According to HSE06, MgSO3·5H2O (P1) has a calculated smallest direct gap of 6.72 eV.
At the r2SCAN level, ordered IrSn0.5Si0.5 (Pmmn) shows a net spin moment of 0.00 μB/atom.
At the PBEsol+DMFT at 600 K with a fixed double counting level, MnTiTe2 (P-3m1) (double counting: fixed, bands: pbesol, kelvin: 600) shows a magnetic-ion character at the poorer band edge in DMFT, set to 0 if gapless or if a wide band determines the gap of 0.00 % and an average long-lived magnetic moment of the Mn atoms from DMFT of 3.96 Bohr magnetons.
At the r2SCAN level, TiZnSn6 (P3) shows a calculated energy band gap of 0.00 eV.
According to r2SCAN, rutile GeO2 has a formation enthalpy of -1.82 eV/atom. In experiments on it, the formation enthalpy is -580.1 kJ/mol (298.15 K).
According to an optimally tuned hybrid with spin-orbit coupling, Mg2Sn3O8 (P63mc) has a calculated energy band gap of 4.94 eV.
According to r2SCAN+rVV10, GaCrGeS5 (P-1) has a mean atomic volume of 19.8 A^3/atom.
At the r2SCAN level, C11b FeAl2 (spin-unpolarized) shows a mass per unit volume of 4.88 g/cc and a cohesive energy Ec of 4.20 eV/atom.
According to the RPA on formation and cohesion (on r2SCAN's orbitals), Al5C3N (P63mc) has a formation energy in the random phase approximation of -0.54 eV/atom and a cohesive energy in the random-phase approximation of 5.23 eV/atom.
According to r2SCAN, wurtzite-derived BeCN2 has a K0 of 327 GPa.
At the r2SCAN level, MnGaSi (P4/nmm) shows a formation enthalpy of -0.17 eV/atom.
At the derived from AFQMC on cohesion (with the RPA's size correction) level, monoclinic BaBiO3 (C2/m) shows a cohesive energy gain due to electron correlation of 2.51 eV/atom.
At the r2SCAN level, Fe3Co2 (R-3m) shows a net spin moment of 2.43 μB/atom.
At the PBEsol level, MnTaN (P4/nmm) shows a mass per unit volume of 12.89 g/cc, an energy relative to the most stable decomposition products of 108 meV per atom and a N(EF) of 0.93 per eV per atom.
At the r2SCAN+rVV10 level, ScTiSbO6 (P321) shows a mass per unit volume of 5.15 g/cc, an energy relative to the most stable decomposition products of 51 meV per atom and a cohesive energy Ec of 6.05 eV/atom.
According to r2SCAN+U, by a search for non-collinear orders, LuCu3CrTc3O12 (R-3) has a net magnetic moment (non-collinear calculation) of 3.49 μB per formula unit.
At the r2SCAN+U level, Cr2TiO6 (P21) shows a shear elastic modulus of 113 GPa and a Young's modulus of 292 GPa.
At the r2SCAN level, FrDy2AlO5 (P2) shows a mass per unit volume of 7.63 g/cc and an energy relative to the most stable decomposition products of 79 meV per atom.
According to r2SCAN, Ba2PtSiO6 (P21/c) has a mass per unit volume of 6.57 g/cc, an energy relative to the most stable decomposition products of 32 meV per atom and a cohesive energy Ec of 5.61 eV/atom.
According to r2SCAN, Cu2Ni2Fe5O12 (C2/m) has a mass per unit volume of 5.43 g/cc and a cohesive energy Ec of 4.83 eV/atom.
At the HSE06 level, Hf2ON2 (P1) shows a net spin moment of 0.00 μB/atom.
At the r2SCAN+rVV10 level, Si2Se3 (P-1) shows a formation enthalpy of -0.44 eV/atom.
At the r2SCAN+U, by a search for non-collinear orders level, Ba2Fe6O11 (P-6) shows a net magnetic moment (non-collinear calculation) of 0.00 μB per formula unit.
At the r2SCAN+U level, Ag3NiNbO5 (P-1) shows a mass per unit volume of 6.76 g/cc and an energy relative to the most stable decomposition products of 11 meV per atom.
At the r2SCAN level, a (10-10)-oriented surface of hexagonal Laves phase HfFe2 shows a γ_surf of 2.52 J/m2.
According to r2SCAN, Mo5N4 (R3m) has a mean atomic volume of 10.7 A^3/atom.
According to r2SCAN+rVV10, ordered SrMg1.5Hg0.5Bi2 (C2/m) has a net spin moment of 0.00 μB/atom.
At the r2SCAN level, Ho2CuO4 (Cmce) shows a mass per unit volume of 8.85 g/cc and an energy relative to the most stable decomposition products of 12 meV per atom.
At the PBEsol+DMFT at 600 K level, SrCoN (P42/mmc) (double counting: following, bands: pbesol, kelvin: 600) shows a magnetic-ion character at the poorer band edge in DMFT, set to 0 if gapless or if a wide band determines the gap of 0.00 %.
At the r2SCAN level, C15 CaIr2 (Fd-3m) shows a formation enthalpy of -0.52 eV/atom.
According to r2SCAN, ScPtZn2 (Pmmn) has a K0 of 122 GPa.
At the r2SCAN+U level, NiIn2O5 (P21/c) shows a mean atomic volume of 11.3 A^3/atom.